Calculated properties

According to r2SCAN meta-GGA, AlGa2PAs2 (11-20) [P3m1, trigonal] (6.0 Å thin film) has an EA of 4.9 eV.
According to HSE06 hybrid DFT, the (110) surface of half-Heusler ScPdSb [F-43m] (8.9 Å film) has an EA of 3.5 eV.
According to DFT (PBEsol), a sheet of SnSe2 has an EA of 5.2 eV.
At the WC level, HgMgSeTe (11-20) [R3m, rhombohedral] (4.4 Å thin film) shows an EA of 3.6 eV.
According to DFT (PBE), t-ZrO2 (100) (9.0 Å thin film) has an EA of 2.0 eV. When ZrO2 (phase not stated) is measured, the electron affinity is 2.5 eV.
According to DFT-LDA, Ga2InSb3 (100) [I-4m2, tetragonal] (4.4 Å thin film) has an EA of 4.0 eV.
According to rev-vdW-DF2, an ultrathin sheet of BP [P-6m2, hexagonal] (4 ML) (remark: doubtful) has an EA of 4.7 eV.
According to rev-vdW-DF2, a (0001)-cut slab of TiMgO3 (thickness ~9 Å, Si replacing the outermost Ti atoms) has an EA of 4.1 eV.
According to DFT (PBE), the (0001) surface of AgCu3O2 [R-3m] (6.1 Å film) has an EA of 4.4 eV.
According to DFT (PBEsol), YLaO3 (010) [C2/m, monoclinic] (5.7 Å thin film) has an EA of 1.5 eV.
According to WC, Al2GeSiO7 (010) [Cm, monoclinic] (3.9 Å thin film) has an EA of 4.4 eV.
At the DFT (PBE) level, GeSiO4 (001) [P2_1, monoclinic] (21.1 Å thin film) shows an EA of 5.1 eV.
According to r2SCAN meta-GGA, MgO (110) (19.3 Å thin film) has an EA of 2.1 eV. Experimentally, MgO (rocksalt, Fm-3m) has an electron affinity of 0.85 eV (300 K).
According to r²SCAN+D3(BJ), an ultrathin sheet of InTe [R3m, rhombohedral] (2 ML) (remark: doubtful) has an EA of 4.0 eV.
At the DFT (PBE) level, the (010) surface of GeSi3O8 [Cmmm] (9.1 Å film) shows an EA of 5.4 eV.
At the PBE+D3 level, WZ InP (10-10) (10.7 Å thin film) shows an EA of 3.9 eV. In the lab, InP (zincblende, F-43m) shows an electron affinity of 4.5 eV (298 K).
According to DFT (PBE), PbSnS2 (110) [P4/mmm, tetragonal] (8.7 Å thin film) has an EA of 3.5 eV.
At the DFT (PBE) level, the (110) surface of HgTe [F-43m] (11.8 Å film) shows an EA of 4.5 eV. When HgTe (F-43m) is measured, the electron affinity is 5.5 eV.
According to PBE+D3, 4H-SiC (10-10) (10.7 Å film with H-terminated surfaces) has an EA of 2.4 eV.
At the optB88-vdW level, an ultrathin sheet of PdSeO3 [P2_1/m, monoclinic] (layer count 1) shows an EA of 4.4 eV.
At the DFT-LDA level, a sheet of α-GeSe [Pnma] (2 layers) shows an EA of 3.7 eV. Measurements on GeSe (Pnma) find an electron affinity of 4.27 eV (ionisation energy less the band gap).
According to DFT (PBE), cubic ScN (001) (9.0 Å thin film) has an EA of 3.4 eV.
According to DFT (PBEsol), the (111) surface plane of cuprite (Cu2O) (7.3 Å thin film) has an EA of 4.3 eV. Experiment gives Cu2O (Pn-3m) an electron affinity of 3.1 eV (approximate value).
According to DFT (PBEsol), BiLaOSe2 (100) [P4/nmm, tetragonal] (8.2 Å thin film) has an EA of 4.2 eV.